{"compound": "Zn2SiO4-III", "space_group": "Pnma", "system": "+1% biaxial strain in the (010) plane", "experiment": "unstrained Zn2SiO4 (R-3): volume = 12.42 Å³/atom (diffraction)", "method": "PET-OMat-S (machine-learned potential)", "volume [Å³ per atom]": 13.1}